DFT results

crystal & space group & system & method & remark & result & observed \\
\hline
AlBN2 & P3m1 & (11-20) surface, 8.6 Å film & DFT (LDA) & - & electron affinity 2.75 eV & - \\
Ta$_{3}$TiC$_{4}$ & No. 12 & S$_{\mathrm{C}}$ center (next to 5 Ta and 1 Ti), dopant: S, 12.5% & DFT-PBEsol & - & lattice constant a 10.52 Å; lattice constant b 3.183 Å; lattice constant c 5.494 Å; mean distance from the doped site to its 6 nearest neighbours 2.426 Å; change in volume per atom 5.503 % & - \\
Rh2O3(II)-type In$_{2}$O$_{3}$ & - & - & DFT-PBEsol & - & volume 12.3 Å³ per atom & In2O3 (R-3c): volume 12.61 Å³/atom (diffraction) \\
Al$_{6}$P$_{3}$Sb$_{2}$As & No. 6 & - & PET-MAD-S 1.6 (machine-learned potential) & - & bulk modulus 65 GPa & - \\
ordered In$_{0.6}$Al$_{0.4}$As$_{0.8}$Sb$_{0.2}$ & No. 8 & neutral V$_{\mathrm{In}}$ center (site 2 of 3), relative to the pure elements, supercell of 30 atoms & PET-OMat-S+D3(BJ) (machine-learned potential) & - & formation energy 2.37 eV & - \\
SrLaGaO$_{4}$ & No. 107 & (100) facet, thickness t = 9.6 Å & DFT-PBE & doubtful: it includes the strain energy of another functional's geometry & surface energy 1.06 J/m² & - \\
ilmenite-type MnSnO3 & R-3 & neutral Sn vacancy, 40-atom cell & AM05 & - & net spin moment of the cell 1.929 μB; largest spin moment on one atom 4.445 μB & - \\
ordered Zr$_{0.75}$Ti$_{0.25}$Se$_{2}$ & No. 25 & nanosheet, 1 monolayer & r2SCAN+D3(BJ) & - & mean distance to the nearest neighbour 2.560 Å; height between the outermost atoms 6.138 Å; lattice constant a 3.739 Å; lattice constant b 10.50 Å & - \\
YSc$_{5}$N$_{6}$ & No. 12 & - & PET-OMat-S (machine-learned potential) & - & formation energy -1.91 eV per atom & - \\
ordered In$_{0.5}$Ga$_{0.5}$S$_{0.5}$Se$_{0.5}$ & No. 160 & nanosheet, 1 monolayer & PBE+D3(BJ) & - & ionization potential 5.81 eV & - \\
rutile-type ZrO$_{2}$ & No. 136 & (001) facet, thickness t = 8.1 Å & HSE06@PBE & - & calculated band gap 4.97 eV & bulk ZrO2 (phase not stated): band gap 5.8 eV \\
MoSeTe & No. 186 & nanosheet, 1 monolayer & rVV10 & - & calculated smallest direct gap 1.220 eV & - \\
ordered Sc$_{0.25}$Ga$_{0.5}$Al$_{0.25}$N & No. 10 & - & MACE-MPA-0 (machine-learned potential) & - & shear modulus (Hill average) 100.6 GPa; Young's modulus (Hill average) 260.9 GPa; highest zone-centre vibration of the computed cell 653.5 cm⁻¹; Poisson's ratio (Hill average) 0.296; longitudinal speed of sound in a polycrystal 7.882 km/s; transverse speed of sound in a polycrystal 4.241 km/s & - \\
Zn$_{3}$S$_{2}$Se & No. 44 & (010) facet, thickness t = 11.6 Å & DFT-r2SCAN & - & electron affinity 3.49 eV & - \\
HfS2 & - & sheet & DFT-PBEsol & - & calculated band gap 1.19 eV & - \\
ZrTi$_{2}$N$_{3}$ & No. 15 & - & SCAN & doubtful: it includes the strain energy of another functional's geometry & formation energy -1.93 eV per atom & - \\